| compound | symmetry | case | experiment | method | result |
|---|---|---|---|---|---|
| Ga<sub>3</sub>P<sub>2</sub>As | Cm | Imm2-ordered | - | PBEsol | lattice parameter a 6.747 Å; b 11.69 Å; lattice constant c 6.748 Å; ρ<sub>calc</sub> 4.584 g cm⁻³; mean nearest-neighbour distance 2.367 Å |
| W<sub>3</sub>Ge<sub>2</sub>Si<sub>4</sub> | Cm | ε<sub>biax</sub> = +1.5% in the (100) plane | - | r2SCAN | lattice parameter a 12.09 Å; b 4.667 Å; lattice constant c 4.650 Å; ρ<sub>calc</sub> 10.42 g cm⁻³; mean nearest-neighbour distance 2.611 Å; shortest center-to-vertex distance in the W coordination polyhedron 2.564 Å |
| Na5InSe2S2 | P21 | - | - | PBEsol | lattice parameter a 6.813 Å; b 9.098 Å; lattice constant c 7.898 Å; ρ<sub>calc</sub> 3.065 g cm⁻³; mean nearest-neighbour distance 2.662 Å; β (conventional cell) 90.11 ° |
| Sn2SSe | Pmn21 | at 1.5 GPa | - | rVV10 | lattice parameter a 4.130 Å; b 11.49 Å; lattice constant c 4.422 Å; ρ<sub>calc</sub> 5.517 g cm⁻³; mean nearest-neighbour distance 2.738 Å |
| TeSO<sub>6</sub> | R-3 | P = 4.5 GPa | - | PBEsol | lattice parameter a 4.593 Å; lattice constant c 12.20 Å; ρ<sub>calc</sub> 5.712 g cm⁻³; mean nearest-neighbour distance 1.695 Å; shortest center-to-vertex distance in the S coordination polyhedron 1.658 Å; distance from sulfur to the furthest atom in its first coordination sphere 1.658 Å |
| ordered SnS<sub>0.5</sub>Se<sub>1.5</sub> | Pm | uniaxially strained by +0.8% along [001] | - | PBE+D3(BJ) | lattice parameter a 5.931 Å; b 3.788 Å; lattice constant c 6.614 Å; ρ<sub>calc</sub> 5.659 g cm⁻³; mean nearest-neighbour distance 2.668 Å; shortest center-to-vertex distance in the S coordination polyhedron 2.617 Å |
| RuNiSi<sub>4</sub> | R-3m | - | - | PBEsol | lattice parameter a 3.867 Å; lattice constant c 19.42 Å; ρ<sub>calc</sub> 5.391 g cm⁻³; mean nearest-neighbour distance 2.355 Å |
| Sr<sub>4</sub>Cr<sub>6</sub>WO<sub>16</sub> | C2 | - | - | PBE+U | lattice parameter a 13.59 Å; b 10.36 Å; lattice constant c 9.627 Å; β (conventional cell) 134.7 ° |
| Zr<sub>2</sub>Fe<sub>3</sub>Ge | P6<sub>3</sub>/mmc | - | a = 5.02, c = 8.169 Å (MgZn2 type) | PBE | lattice parameter a 5.014 Å; lattice constant c 8.174 Å |
| PbGe<sub>5</sub> | C2/m | uniaxially strained by +1.5% along [100] | - | PBE | lattice parameter a 16.06 Å; b 4.125 Å; lattice constant c 10.14 Å; ρ<sub>calc</sub> 5.858 g cm⁻³; mean nearest-neighbour distance 2.546 Å; shortest center-to-vertex distance in the Ge coordination polyhedron 2.455 Å |
| ordered W<sub>0.5</sub>Mo<sub>0.5</sub>O<sub>3</sub> | Pm | ε<sub>biax</sub> = -1% in the (001) plane | - | rev-vdW-DF2 | lattice parameter a 3.803 Å; b 3.702 Å; lattice constant c 7.406 Å; ρ<sub>calc</sub> 6.149 g cm⁻³; mean nearest-neighbour distance 1.786 Å; shortest center-to-vertex distance in the Mo coordination polyhedron 1.677 Å |
| V<sub>6</sub>AlSb | P-6m2 | P = 7.5 GPa | - | r2SCAN | lattice parameter a 5.440 Å; lattice constant c 4.376 Å; ρ<sub>calc</sub> 6.728 g cm⁻³; mean nearest-neighbour distance 2.593 Å; mean distance between the vanadium site and the 12 closest atoms 2.700 Å |
| WTeO6 | R-3 | +1% biaxial strain in the (0001) plane | - | PBE | lattice parameter a 5.223 Å; lattice constant c 13.19 Å; ρ<sub>calc</sub> 6.515 g cm⁻³; mean nearest-neighbour distance 1.919 Å; shortest center-to-vertex distance in the W coordination polyhedron 1.918 Å; distance from tungsten to the furthest atom in its first coordination sphere 1.918 Å |
| AgHgAsS3 | Cc | -3% biaxial strain in the (001) plane | AgHgAsS3 (Cc): a = 6.643, c = 7.732 Å (X-ray diffraction, on the paper's own axes); unstrained AgHgAsS3 (laffittite, Cc): density 6.15 g/cm³ (calculated from lattice parameters, X-ray) | r2SCAN | lattice parameter a 6.497 Å; b 11.00 Å; lattice constant c 8.021 Å; ρ<sub>calc</sub> 5.988 g cm⁻³; mean nearest-neighbour distance 2.326 Å; shortest center-to-vertex distance in the S coordination polyhedron 2.248 Å |
| ZrGeSi<sub>2</sub>O<sub>8</sub> | C2/m | ε<sub>biax</sub> = +2.4% in the (001) plane | - | r2SCAN | lattice parameter a 8.982 Å; b 5.946 Å; lattice constant c 4.323 Å; ρ<sub>calc</sub> 5.010 g cm⁻³; mean nearest-neighbour distance 1.837 Å; shortest center-to-vertex distance in the Ge coordination polyhedron 1.892 Å |
| Al<sub>3</sub>B<sub>5</sub>N<sub>8</sub> | Pmm2 | - | - | rev-vdW-DF2 | lattice parameter a 5.457 Å; b 6.267 Å; lattice constant c 4.832 Å; ρ<sub>calc</sub> 2.483 g cm⁻³; mean nearest-neighbour distance 1.520 Å |
| ZnCdTe2 | P-4m2 | - | - | LDA | lattice parameter a 4.357 Å; lattice constant c 6.220 Å; ρ<sub>calc</sub> 6.090 g cm⁻³; mean nearest-neighbour distance 2.643 Å; shortest center-to-vertex distance in the Te coordination polyhedron 2.607 Å; distance from tellurium to the furthest atom in its first coordination sphere 2.750 Å |
| CoNi<sub>3</sub>Si<sub>8</sub> | Pmmm | ε<sub>biax</sub> = +2% in the (001) plane | - | PBE | lattice parameter a 3.906 Å; b 5.508 Å; lattice constant c 7.547 Å; ρ<sub>calc</sub> 4.700 g cm⁻³; mean nearest-neighbour distance 2.340 Å; shortest center-to-vertex distance in the Co coordination polyhedron 2.321 Å |
| KSnI<sub>2</sub>Br | Amm2 | P = 3 GPa | - | r2SCAN | lattice parameter a 5.733 Å; b 11.97 Å; lattice constant c 11.58 Å; ρ<sub>calc</sub> 4.107 g cm⁻³; mean nearest-neighbour distance 2.996 Å; shortest center-to-vertex distance in the Br coordination polyhedron 2.787 Å |
| Ge2Si3C3Sn2 | R3m | +2% biaxial strain in the (0001) plane | - | PBEsol | lattice parameter a 3.662 Å; lattice constant c 44.31 Å; ρ<sub>calc</sub> 4.870 g cm⁻³; mean nearest-neighbour distance 2.106 Å; shortest center-to-vertex distance in the Sn coordination polyhedron 2.184 Å; distance from tin to the furthest atom in its first coordination sphere 2.229 Å |
| ZnSnO<sub>2</sub> | P4/nmm | P = 8 GPa | - | rev-vdW-DF2 | lattice parameter a 3.886 Å; lattice constant c 8.150 Å; ρ<sub>calc</sub> 5.830 g cm⁻³; mean nearest-neighbour distance 2.104 Å; shortest center-to-vertex distance in the Sn coordination polyhedron 2.232 Å; distance from tin to the furthest atom in its first coordination sphere 2.232 Å |
| WPtS<sub>4</sub> | P-6m2 | - | - | PBE+D3(BJ) | lattice parameter a 3.245 Å; lattice constant c 11.87 Å; ρ<sub>calc</sub> 7.775 g cm⁻³; mean nearest-neighbour distance 2.421 Å; shortest center-to-vertex distance in the W coordination polyhedron 2.428 Å; distance from tungsten to the furthest atom in its first coordination sphere 2.428 Å |
| InSbSe3 | R3m | at 8 GPa | InSbSe3 (α, orthorhombic) at ambient pressure: density 6.16 g/cm³ | r2SCAN | lattice parameter a 3.937 Å; lattice constant c 25.21 Å; ρ<sub>calc</sub> 6.970 g cm⁻³; mean nearest-neighbour distance 2.713 Å; mean distance between the indium site and the 6 closest atoms 2.836 Å |
| cubic Ag2O | Pn-3m | - | a = 4.72 Å (cuprite), density 7.14 g/cm³ (cubic, 289.65 K) | PBEsol | lattice parameter a 4.716 Å; ρ<sub>calc</sub> 7.340 g cm⁻³; mean nearest-neighbour distance 2.042 Å |
| Hf4CoSb2 | I4/mcm | - | - | PBE | lattice parameter a 10.87 Å; lattice constant c 5.139 Å |
| monoclinic Li<sub>2</sub>TiO<sub>3</sub> | - | - | a = 5.049, b = 8.807, c = 9.715 Å (powder X-ray diffraction, on the paper's own axes), density 3.46 g/cm³ | PBE | lattice parameter a 5.088 Å; b 8.836 Å; lattice constant c 9.799 Å; ρ<sub>calc</sub> 3.363 g cm⁻³; mean nearest-neighbour distance 2.009 Å; β (conventional cell) 100.3 ° |
| cotunnite-type CaH<sub>2</sub> | Pnma | - | a = 5.97, b = 3.602, c = 6.834 Å (150 K, diffraction, on the paper's own axes), density 1.9 g/cm³ (298 K) | PBE | lattice parameter a 5.902 Å; b 3.571 Å; lattice constant c 6.766 Å; ρ<sub>calc</sub> 1.961 g cm⁻³; mean nearest-neighbour distance 2.291 Å; shortest center-to-vertex distance in the Ca coordination polyhedron 2.243 Å |
| Ti<sub>3</sub>VC<sub>2</sub>N<sub>2</sub> | R-3m | uniaxially strained by -1.6% along [0001] | - | PBE | lattice parameter a 3.015 Å; lattice constant c 28.95 Å; ρ<sub>calc</sub> 5.390 g cm⁻³; mean nearest-neighbour distance 2.106 Å; shortest center-to-vertex distance in the C coordination polyhedron 2.095 Å; distance from carbon to the furthest atom in its first coordination sphere 2.112 Å |
| TiNiAl | Amm2 | - | - | LDA | lattice parameter a 7.808 Å; b 4.927 Å; lattice constant c 8.256 Å; ρ<sub>calc</sub> 5.585 g cm⁻³; mean nearest-neighbour distance 2.449 Å; shortest center-to-vertex distance in the Ni coordination polyhedron 2.334 Å |
| LaAlO<sub>3</sub> | I4/mcm | P = 16 GPa | LaAlO3 (perovskite, R-3c) at ambient pressure: density 6.532 g/cm³ (from unit-cell volume) | PBEsol | lattice parameter a 5.212 Å; lattice constant c 7.408 Å; ρ<sub>calc</sub> 7.061 g cm⁻³; mean nearest-neighbour distance 1.981 Å; mean distance between the lanthanum site and the 4 closest atoms 2.503 Å |
| Li<sub>2</sub>TaNbO<sub>6</sub> | P4/m | P = 2 GPa | - | PBEsol | lattice parameter a 5.338 Å; lattice constant c 3.903 Å; ρ<sub>calc</sub> 5.729 g cm⁻³; mean nearest-neighbour distance 2.039 Å; shortest center-to-vertex distance in the Nb coordination polyhedron 1.952 Å; distance from niobium to the furthest atom in its first coordination sphere 1.970 Å |
| Si<sub>2</sub>GeO<sub>6</sub> | C222 | ε<sub>biax</sub> = -1.6% in the (001) plane | - | PBE | lattice parameter a 5.084 Å; b 8.957 Å; lattice constant c 5.811 Å; ρ<sub>calc</sub> 2.821 g cm⁻³; mean nearest-neighbour distance 1.634 Å; shortest center-to-vertex distance in the Ge coordination polyhedron 1.741 Å |